First-principles data

[DFT-r2SCAN] strontium zirconium trioxide [No. 12]: heat of formation = -3.48 eV per atom [lab value: SrZrO3 (orthorhombic perovskite, Pnma): formation enthalpy -1768 kJ/mol, or -3.664 eV/atom (powder, 298.15 K, emf third-law analysis combined with binary oxide data)]